corundum-type titanium(III) oxide in R-3c, (0001)-oriented surface, 7.0 Å thick layer | DFT-PBEsol | mean distance to the nearest neighbour: 1.914 Å | distance between the film's outermost nuclei: 5.539 Å | shortest distance between two atoms: 1.822 Å
barium zirconate in I4/mcm | AM05 | theoretical widest gap near the Fermi level: 3.087 eV | theoretical gap between filled and empty levels: 3.087 eV; vs measured: BaZrO3 (cubic perovskite, Pm-3m): band gap = 5.33 eV
Co10 Fe3 Ni1 in P3m1 | MACE-MPA-0 (machine-learned potential) | shear modulus (Hill average): 56.57 GPa | Young's modulus (Hill average): 151.7 GPa | elastic constant C11: 238.4 GPa | elastic constant C12: 145.2 GPa | elastic constant C13: 86.12 GPa | elastic constant C33: 316.2 GPa
silica in P3₁21 | DFT (LDA) | lattice constant a: 4.866 Å | lattice constant c: 5.365 Å; vs measured: a = 4.913, c = 5.405 Å (α-quartz)
Lu in P63/mmc | revPBE | density of states within about 0.2 eV of the Fermi level: 1.740 states/eV per atom | mean Fermi velocity: 2.910 10⁵ m/s
Mg1 S3 Te1 Zn3 in P3m1, Te-site Sb (Sb(Te)), 1-in-4 replacement | r2SCAN+D3(BJ)-ATM (remark: doubtful: the moment doesn't fit the electron count, so bands are partly filled on this k-mesh) | net spin moment of the cell: 0.556 μB | largest spin moment on one atom: 0.098 μB
ordered Rb₀.₂₅Na₀.₇₅H in Pm-3m | DFT-PBE | theoretical band gap: 2.55 eV
Ge1 Si11 in P3m1, Ge-site Bi (Bi(Ge)), 1-in-4 replacement | DFT (LDA) | lattice constant a: 3.845 Å | lattice constant c: 18.97 Å | mean distance from the doped site to its 4 nearest neighbours: 2.603 Å | change in volume per atom: 1.282 %
C3 Nb1 Ta2 in C2/m, (100)-oriented surface, 6.7 Å thick layer | DFT-PBEsol | surface energy: 1.83 J/m2
CuPt-ordered In₀.₅Al₀.₅P | DFT-PBE | lattice constant a: 4.049 Å | lattice constant c: 19.88 Å | density: 3.597 g/cm³ | mean distance to the nearest neighbour: 2.428 Å | shortest distance between two atoms: 2.370 Å
SnSi5C4Ge2 in P3m1, B substituting for C (site 4 of 4), 1 in 12 | GFN1-xTB (tight binding) | density of states within about 0.4 eV of the Fermi level: 0.116 states/eV per atom
AuCuSn8 in C222 | MACE-MPA-0 (machine-learned potential) | lowest optical phonon at the zone centre (negative if imaginary): 19.41 cm⁻¹
ordered Ta₀.₅Nb₀.₅Al₃ in P4/mmm, Al-site Hg (Hg(Al)) (next to 8 Al and 4 Ta), 1-in-24 replacement | DFT-PBEsol (remark: doubtful: it includes the strain energy of another functional's geometry) | substitution energy: 1.28 eV
Nb1 Sc1 Si4 in F222, (110)-oriented surface, 6.4 Å thick layer | DFT-PBE (remark: doubtful: it includes the strain energy of another functional's geometry) | surface energy: 1.99 J/m2
CoNiSi4 in R-3m, Al substituting for Si (10-fold site), 1 in 16 | DFT-PBEsol | lattice constant a: 3.783 Å | lattice constant c: 18.55 Å | mean distance from the doped site to its 10 nearest neighbours: 2.536 Å | change in volume per atom: 0.921 %
Au1 Ba1 La1 Si3 in Amm2, Si-site As (As(Si)) (site 1 of 6), 1-in-12 replacement | DFT (LDA) | density of states within about 0.4 eV of the Fermi level: 0.497 states/eV per atom
ordered K₀.₅Na₀.₅I in R-3m, I-site Te (Te(I)), 1-in-14 replacement | DFT-PBEsol | theoretical widest gap near the Fermi level: 2.690 eV | theoretical gap between filled and empty levels: 0.188 eV
Al3 As5 Ga1 In1 in R3m, (11-20)-oriented surface, 4.1 Å thick layer | DFT (LDA) | theoretical smallest direct gap: 1.849 eV
Ge2 S3 Se5 Sn2, ultrathin sheet | PBE+D3+SOC (remark: doubtful: it includes the strain energy of another functional's geometry) | energy of mixing from SnGeSe4 and SnGeS4 as such sheets: -0.163 meV/atom
rock-salt zinc oxide in Fm-3m, neutral O monovacancy (V(O)), supercell of 32 atoms | HSE06@PBE | theoretical widest gap near the Fermi level: 1.958 eV | theoretical gap between filled and empty levels: 1.958 eV; vs measured: undoped ZnO (P63mc): band gap = 3.2 eV (300 K)
Sn2CGe in P63mc, (10-10) surface, 16.9 Å film | PET-OMat-S (machine-learned potential) | surface energy: 0.34 J/m2
PtSeTe in P3m1, (11-20) surface, 9.8 Å film | DFT-PBE | mean distance to the nearest neighbour: 2.530 Å | distance between the film's outermost nuclei: 8.056 Å | shortest distance between two atoms: 2.435 Å
cadmium antimonide in Pbca, (001)-oriented surface, 4.3 Å thick layer | DFT-PBEsol | ionization energy: 4.45 eV
rock-salt titanium carbide in Fm-3m, Ti-site Mn (Mn(Ti)), 1-in-16 replacement | DFT-r2SCAN | density of states within about 0.4 eV of the Fermi level: 0.137 states/eV per atom | spin polarisation near the Fermi level: -0.53 % | net spin moment of the cell: 2.737 μB | largest spin moment on one atom: 2.481 μB
ordered InTe₀.₅Se₀.₅ in R3m | r2SCAN+D3(BJ) | theoretical band gap: 0.43 eV
Ni1 Si4 Ti1 in R-3m, (11-20)-oriented surface, 5.5 Å thick layer | DFT-PBE | work function: 4.63 eV
indium monotelluride, ultrathin sheet | DFT (LDA) | electron affinity: 4.45 eV
Pd3Pt2NiSi3 in Pm | MACE-MPA-0 (machine-learned potential) | formation energy: -0.66 eV/atom
Cu3 Pt2 in R-3m, (10-11)-oriented surface, 6.9 Å thick layer | PET-MAD-S 1.6 (machine-learned potential) | surface energy: 1.95 J/m2
CuNi in P4/mmm, (110) surface, 3.5 Å film | DFT-PBEsol | mean distance to the nearest neighbour: 2.390 Å | distance between the film's outermost nuclei: 1.725 Å | shortest distance between two atoms: 2.340 Å
calcium oxide | PBEsol+D3(BJ) (remark: doubtful: it includes the strain energy of another functional's geometry) | formation energy: -3.15 eV/atom; vs measured: formation enthalpy = -635 kJ/mol (298 K, Kubaschewski thermochemical tables)
zinc silicon nitride in P3m1, (11-20)-oriented surface, 4.6 Å thick layer | PBE0@PBE | electron affinity: 3.73 eV